Calculated properties

- Ti₃W₃Sb₂ (space group R32): PBEsol V/N 16 Å3/atom
- NiSi (space group Pmmn), +2.4% biaxial strain in the (001) plane: PBE V/N 12 Å3/atom; vs experimental value: unstrained NiSi (Pnma): volume 12.15 Å³/atom (diffraction)
- In3PAsSb (space group Cm): PBEsol V/N 29 Å3/atom
- Ge₂SiC (space group P-4m2): PET-MAD-S 1.6 (machine-learned potential) V/N 16 Å3/atom
- Cs₂LaYZn₂Te₆ (space group C2/m), -1% uniaxial strain along [001]: PBE V/N 39 Å3/atom
- InAl4As4Sb (space group Imm2), -1.2% uniaxial strain along [100]: LDA V/N 24 Å3/atom
- ReO3-type WO₃, +0.75% biaxial strain in the (001) plane: PET-OMat-S (machine-learned potential) V/N 15 Å3/atom; vs experimental value: unstrained WO3 (P21/c): volume 13.24 Å³/atom (diffraction)
- Li₄NbO₄ (space group I4/m), +1.5% uniaxial strain along [100]: MACE-MPA-0 (machine-learned potential) V/N 11 Å3/atom
- Mg6LaPt (space group Amm2), at 1.5 GPa: PBE V/N 23 Å3/atom
- Zn₂HfSnO₆ (space group R3), +1.6% biaxial strain in the (11-20) plane: PBE V/N 12 Å3/atom
- ordered WS₁.₂₅Te₀.₇₅ (space group P3m1), -1% uniaxial strain along [1-100]: PBE+D3(BJ) V/N 20 Å3/atom
- Si₅C₃Ge₂ (space group I-4m2), +0.8% biaxial strain in the (001) plane: PBEsol V/N 14 Å3/atom
- Ti₂V₈MnBi₅ (space group I422): PBE V/N 18 Å3/atom
- HfPdSe₄ (space group P2/m), -3% biaxial strain in the (100) plane: rev-vdW-DF2 V/N 22 Å3/atom
- NaCr₄Co₃O₁₂ (space group Im-3): PBE+U V/N 10 Å3/atom
- Y₂HfTiO₇ (space group Cm): PBE V/N 13 Å3/atom
- NaAuTe (space group P6₃/mmc), -0.5% uniaxial strain along [0001]: MACE-MPA-0 (machine-learned potential) V/N 28 Å3/atom; vs experimental value: unstrained NaAuTe (P63/mmc): volume 25.54 Å³/atom (diffraction)
- B₂AlAs₃ (space group P3m1): LDA V/N 16 Å3/atom
- Zn₃In₂O₆ (space group P3m1): PBEsol+D4 V/N 13 Å3/atom
- Nb₃WO₈ (space group P2/m), -1% biaxial strain in the (001) plane: r2SCAN V/N 12 Å3/atom
- Cd₅ZnS₆ (space group R3): Stillinger-Weber (force field) V/N 24 Å3/atom
- Ga₃AlN₃P (space group P3m1): PET-MAD-S 1.6 (machine-learned potential) V/N 13 Å3/atom
- B1 InN: r2SCAN V/N 13 Å3/atom; vs experimental value: InN (P63mc): volume 15.39 Å³/atom (diffraction)
- ordered In₀.₅Ga₀.₅S (space group P6₃mc): vdW-DF-cx V/N 24 Å3/atom
- InBN₂ (space group R3m): TPSS V/N 11 Å3/atom
- IrCrO₄ (space group Cmmm): PBEsol (remark: not the ground state) V/N 10 Å3/atom
- ZrSnTe₄ (space group P-4m2): PET-MAD-S 1.6 (machine-learned potential) V/N 32 Å3/atom
- Cu₂CdSn (space group P-6m2), +1.2% biaxial strain in the (11-20) plane: PET-OMat-S (machine-learned potential) V/N 19 Å3/atom
- NiCuZn2 (space group Pmmm), -2.4% biaxial strain in the (010) plane: vdW-DF-cx V/N 12 Å3/atom
- TiSnS₄ (space group P-3m1), -1.6% biaxial strain in the (0001) plane: PBE+D3(BJ) V/N 20 Å3/atom
- Na₉Si₄ (space group Cmcm): r2SCAN V/N 23 Å3/atom
- W: PBEsol+SOC V/N 16 Å3/atom; vs experimental value: volume 15.85 Å³/atom (298 K, diffraction)